DFT results

We ran PBE on a zinc-blende BSb(110) slab (7.5 Å thick layer) and found that its ionization energy is 4.7 eV. Measurements on SnSe2 (P-3m1) find an electron affinity of 5.18 eV (n-type). We ran HSE06 on a SnSe₂(10-11) slab (P6₂22, no. 180) (10.1 Å thick layer) (remark: doubtful: the cells may differ in a second way, such as a distortion that only some of them made, so their differences needn't come from the stated change) and found that its electron affinity is 5.3 eV. When SnGe₃Si₂N₈ (Pm, no. 6) is calculated with HSE06@PBE, the theoretical widest gap near the Fermi level is 3.358 eV and the theoretical gap between filled and empty levels is 3.358 eV. We ran PBEsol on a Ti₂NbN₃(001) slab (I4/mmm, no. 139) (19.2 Å thick layer) and found that its surface energy is 1.6 J/m². We ran PBE+D3(BJ) on an atomically thin sheet of NbSe₂ (P6₃/mmc, no. 194) (5-layer-thick film) and found that its mean distance to the nearest neighbour is 2.591 Å, its height between the outermost atoms is 27.86 Å and its mean spacing of the layers is 6.118 Å. When a Pb₂SnS₂Se(11-20) slab (P3m1, no. 156) (8.5 Å thick layer) is calculated with PBE, the ionization energy is 4.4 eV. We ran LDA on the Bi_Te defect in WHfSe₂Te₂ (P-6m2, no. 187) (substitution level 1/8) (remark: doubtful: the cells may differ in a second way, such as a distortion that only some of them made, so their differences needn't come from the stated change) and found that its density of states within about 0.4 eV of the Fermi level is 0.461 states/eV per atom. We ran PBEsol on the As_S defect (site 1 of 4) in Pb₅Sn₂S₄Se₃ (C2, no. 5) (substitution level 1/8) and found that its lattice constant a is 7.265 Å, its lattice constant b is 29.57 Å, its lattice constant c is 4.174 Å, its mean distance from the doped site to its 6 nearest neighbours is 2.907 Å and its change in volume per atom is 0.004 %. We ran PBE on B substituting for Si in Ru4GeSi3 (R3) (1 in 12) (remark: doubtful: it includes the strain energy of another functional's geometry) and found that its substitution energy is 1.8 eV. We ran PET-OMAD-S+D3(BJ) (machine-learned potential) on a Sc₅InN₆(100) slab (C2/m, no. 12) (6.8 Å thick layer) and found that its surface energy is 2.0 J/m². When the Pb_Ag defect (site 1 of 2) in Ag₂O (Cmme, no. 67) (+1.6% biaxial strain in the (110) plane, 1/16 doping) is calculated with PBEsol, the lattice constant a is 6.700 Å, the lattice constant b is 6.758 Å, the lattice constant c is 4.807 Å, the mean distance from the doped site to its 2 nearest neighbours is 2.351 Å and the change in volume per atom is 2.985 %. When a (111)-cut slab of CaCl₂ (approximately 8 Å thick, with F on the outermost Cl sites) is calculated with r2SCAN, the ionization energy is 6.5 eV. When a CaZnBiF(100) slab (P4/nmm, no. 129) (6.3 Å thick layer) is calculated with LDA, the surface energy is 0.6 J/m². We ran PBE on a CoNiSi₄(11-20) slab (R-3m, no. 166) (5.7 Å thick layer) (remark: doubtful) and found that its density of states within about 0.2 eV of the Fermi level is 0.598 states/eV per atom. When the Alᵢ⁰ defect in NiAl₄ (R-3m, no. 166) (35-atom supercell, Al-rich conditions) is calculated with PBE, the formation energy is 1.9 eV. In the lab, SnSSe (alloy, P-3m1) shows a band gap of 1.59 eV (nanostructure, diffuse reflectance). We ran PBE0@PBE on SnSSe (P-3m1) and found that its theoretical band gap is 2.1 eV. We ran r2SCAN on a sheet of Ta3CrTe3Se5 and found that its magnetic moment is 0.1 μB per atom. When LaYGeI₂ (R3m, no. 160) is calculated with PET-OMAD-S+D3(BJ) (machine-learned potential), the bulk modulus is 30 GPa. When a Ti₂Pt₂GeSi(11-20) slab (R3m, no. 160) (8.3 Å thick layer) is calculated with PW91 (remark: doubtful: it includes the strain energy of another functional's geometry), the surface energy is 2.0 J/m². We ran r2SCAN on a MgZnTe₂(11-20) slab (R3m, no. 160) (8.8 Å thick layer) and found that its electron affinity is 3.2 eV. When a L12 Ag₃Au(111) slab (Pm-3m, no. 221) (7.2 Å thick layer) is calculated with EAM (force field), the surface energy is 0.9 J/m². We ran r2SCAN on the Va_La⁰ defect in LaSb₂ (Cmce, no. 64) (24-atom supercell, Sb-rich conditions) (remark: doubtful: it includes the strain energy of another functional's geometry) and found that its formation energy is 1.3 eV. We ran PBEsol on a B20 MnSi(001) slab (4.5 Å thick layer) and found that its work function is 4.5 eV. We ran LDA+SOC on a (0001)-cut slab of Mg₃Au (approximately 8 Å thick, with In on the outermost Mg sites) and found that its density of states within about 0.2 eV of the Fermi level is 0.368 states/eV per atom.